Simulation summary

In₃NP₂ [Imm2] was studied in PBEsol, where its volume equals 21.6 Å³ per atom.

Within r2SCAN, Mg₅PdCu₄(110) [P4/mmm] (slab thickness = 6.6 Å) is found to have a mean density of states in a window of roughly ±0.2 eV centred on EF of 0.367 states/eV per atom.

rhombohedral lanthanum gallium oxide [R3̄c] was studied in LDA, where its volume equals 11.5 Å³ per atom. When it is measured, the volume is 11.91 Å³/atom (diffraction).

Within r2SCAN, a (110) surface slab of cerium dicarbide (thickness ~10 Å, La replacing the outermost Ce atoms) is found to have an E_vac − EF of 2.50 eV.

Ag₃Cu₇(101) [P4/mmm] (slab thickness = 8.4 Å) was studied in HSE06, where its calculated energy band gap equals 0.00 eV.

The (110) surface of Ni [Fm-3m] (4.9 Å film) was studied in MACE-MPA-0 (machine-learned potential), where its surface energy equals 2.68 J m⁻². Experiment gives Ni (Fm-3m) a mean surface energy of 1.9 J/m² (solid-vapour, near melting point).

V₃Zn₃Al(0001) [P6₃/m] (slab thickness = 10.9 Å) was studied in r2SCAN, where its calculated energy band gap equals 0.00 eV.

Within HSE06, Al substituting for As in MgRuAs [Pnma] (1 in 8) is found to have a mean density of states in a window of roughly ±0.4 eV centred on EF of 0.352 states/eV per atom.

Within r2SCAN, Y₃FeAl₃Si₂ [P6̄2m] is found to have a mean density of states in a window of roughly ±0.4 eV centred on EF of 0.442 states/eV per atom.

Within WC, Zr₄AuN₃ [P6₃/mmc] is found to have a mean density of states in a window of roughly ±0.4 eV centred on EF of 0.430 states/eV per atom.

Within PBE0, substitutional Sr on the K site (SrK) in beta-KP₂SbSe₆ (substitution level 1/4) is found to have a calculated energy of the lowest unoccupied state relative to the highest occupied state of 1.558 eV, a total spin moment per cell of 1 μB and a largest local spin magnetic moment μ_spin of 0.342 μB.

Within SevenNet-l3i5 (machine-learned potential), substitutional P on the S site (PS) (site 3 of 3) in Ta₂WS₅Se [Cm] (substitution level 1/20) (remark: doubtful: it includes the strain energy of another functional's geometry) is found to have a substitution energy E_sub of 1.14 eV.

The neutral Na vacancy (VNa) (6-fold site) in CsNa₂Bi [P3̄m1] (pure-element reservoirs, 32-atom supercell) was studied in r²SCAN+SOC (remark: doubtful: it includes the strain energy of another functional's geometry), where its defect formation enthalpy ΔHf equals 1.11 eV.

SnAgAuInBi [P3m1] was studied in HSE06, where its calculated energy band gap equals 0.00 eV.

Within HSE12s, an atomically thin sheet of ordered MoSe₁.₅Te₀.₅ (remark: doubtful) is found to have a CBM depth below vacuum of 4.10 eV.

A neutral Y vacancy in LaYBiTe [R3m] (52-atom cell) was studied in r2SCAN, where its mean radial displacement of the defect's first coordination shell (positive outward) equals -0.010 angstrom and its largest displacement of a host atom equals 0.056 angstrom.

Bi substituting for Sb (next to 2 Sb and 4 Sn) in SnSb3 [Pmm2] (1 in 24) was studied in r2SCAN (remark: doubtful: the cells may differ in a second way, such as a distortion that only some of them made, so their differences needn't come from the stated change), where its a equals 4.308 angstrom, its unit cell dimension b equals 6.123 angstrom, its c equals 4.614 angstrom, its mean dopant-site bond length (CN = 6) equals 3.183 angstrom and its relative change in volume per atom equals 2.841 %.

Within r2SCAN, NbNi₂(001) [I4/mmm] (slab thickness = 7.8 Å) is found to have a surface energy of 2.64 J m⁻².

Within HSE06, ordered Ba₀.₂₅Sr₀.₇₅S(110) [P4/mmm] (slab thickness = 15.2 Å) is found to have a calculated energy band gap of 3.27 eV.

The neutral U vacancy (VU) (site 1 of 2) in ordered Sr₀.₅Ca₀.₅UO₄ [P2/m] (pure-element reservoirs, 24-atom supercell) was studied in PBEsol, where its defect formation enthalpy ΔHf equals 19.57 eV.

The (110) surface of ThIrBi [F-43m] (9.6 Å film) was studied in PBEsol (remark: doubtful: the gap is so narrow that the bands may be crossed or inverted), where its calculated energy band gap equals 0.07 eV.

The (001) surface of Sc5BiSe4 [Immm] (9.7 Å film) was studied in r2SCAN, where its mean distance to the closest neighbouring atom equals 2.671 angstrom, its slab thickness d between the centres of the outermost atoms equals 8.175 angstrom and its minimum interatomic distance equals 2.588 angstrom.

TiNb₃C₂As₂(112̄0) [P3m1] (slab thickness = 4.9 Å) was studied in r2SCAN, where its mean distance to the closest neighbouring atom equals 2.240 angstrom, its slab thickness d between the centres of the outermost atoms equals 3.987 angstrom and its minimum interatomic distance equals 2.078 angstrom.

Within PBEsol, Nb₅Pd₄As₄(110) [I4/m] (slab thickness = 22.2 Å) is found to have a mean density of states in a window of roughly ±0.2 eV centred on EF of 0.480 states/eV per atom.